First-principles data

Formula & Space group & Case & Functional & Remark & Result & lab value \\
\hline
rhombohedral Al2B2N3As & R3m & - & PET-OMAD-S (machine-learned potential) & - & C44 93.70 GPa; Poisson's ratio ν_H in the Hill approximation 0.390 & - \\
Ba4SSe3 & Cmmm & - & DFT (r2SCAN) & - & heat of formation -2.4 eV/atom & - \\
orthorhombic Si4CN3 & Cmmm & - & DFT (PBEsol) & - & volume per atom 9 Å3/atom & - \\
Sc3Ag3VS8 & R-3m & - & DFT (PBEsol) & without LO-TO splitting & ω_max(Γ) 323 cm^-1 & - \\
tetragonal cadmium telluride & P4_2/mnm & +1.12% shear deformation between [001] and [110] & rev-vdW-DF2 & - & theoretical minimum vertical band gap 0.622 eV & unstrained CdTe (cubic, F-43m): band gap 1.44 eV (direct) \\
rock-salt BaO & Fm-3m & - & DFT (r2SCAN) & - & volume per atom 21 Å3/atom & - \\
monoclinic In3Al2P5 & C2/m & - & hybrid DFT (HSE06) & - & average DOS within approximately ±0.2 eV of the Fermi level 0.330 states/eV per atom & - \\
orthorhombic C3H5N3O8 & Cmc2_1 & (001) in-plane biaxial strain of -1.5% & rVV10 & doubtful & electron effective mass 6.18 m₀ & - \\
rhombohedral Al7Sb5As2 & R3m & (0001) in-plane biaxial strain of +1% & PET-OMAD-S (machine-learned potential) & - & total energy per atom referenced to zero strain 1.929 meV per atom; ⟨σ_∥⟩ (tension positive) 1.126 GPa & - \\
W2MoReSe8 & Imm2 & - & r²SCAN+D3(BJ) & - & average DOS within approximately ±0.4 eV of the Fermi level 0.219 states/eV per atom & - \\
hexagonal Hf6NiGa2 & P-62m & -0.5% [0001] uniaxial strain & PET-OMat-S (machine-learned potential) & - & volume per atom 19 Å3/atom & - \\
tetragonal Cu2MnGeS4 & I-42m & - & SOGGA11 & - & largest atomic spin magnetic moment 4.212 μ_B & Cu2MnGeS4 (Pmn21): ordered moment 4.3 μB (for Mn, neutron diffraction) \\
hexagonal CsNaPdSi2 & P-6m2 & - & DFT (LDA) & - & heat of formation 0.1 eV/atom & - \\
tetragonal AgCu & P4/mmm & -1% [100] uniaxial strain & PET-OMAD-S (machine-learned potential) & - & volume per atom 14 Å3/atom & - \\
HfTiS4 & C2/m & - & rev-vdW-DF2 & doubtful: the gap is so narrow that the bands may be inverted & electron effective mass 0.45 m₀ & - \\
tetragonal ZrNiPdSi2 & I-4m2 & - & AM05 & - & heat of formation -0.9 eV/atom & - \\